In the lab, CuGaS2 (I-42d) shows a hole mass of 0.69 m_e (single crystal, Hall-effect analysis). Calculations on chalcopyrite copper gallium sulfide (I-42d, No. 122) with r²SCAN, averaged at 300 K yield a ⟨mh*⟩ of 0.91 mₑ. With r²SCAN, averaged at 300 K, we obtain for monoclinic ordered Hf0.5Zr0.5SnO4 (P2, No. 3) a ⟨mh*⟩ of 5.33 mₑ. Experimentally, BS (R-3m) has a hole mass of 0.93 m_e (in the basal plane, 295 K, micro-ARPES). Calculations on orthorhombic BS (boron monosulfide) (Pnnm, No. 58) with r²SCAN+rVV10, averaged at 300 K yield a ⟨mh*⟩ of 0.60 mₑ. With a calculation of effective masses (r²SCAN on HSE06's structure, without spin-orbit coupling), we obtain for tetragonal cesium lanthanum niobium oxide (CsLaNb2O7) (P4/mmm, No. 123) a ⟨mh*⟩ of 3.06 mₑ, an electron DOS mass of 1.37 mₑ, a minimum directional electron effective mass of 0.38 mₑ, an energy of the next band above the CBM at the same k-point, relative to the CBM of 0.05 eV, a DOS effective mass md* for holes of 6.05 mₑ and a minimum eigenvalue of the hole effective-mass tensor of 2.05 mₑ.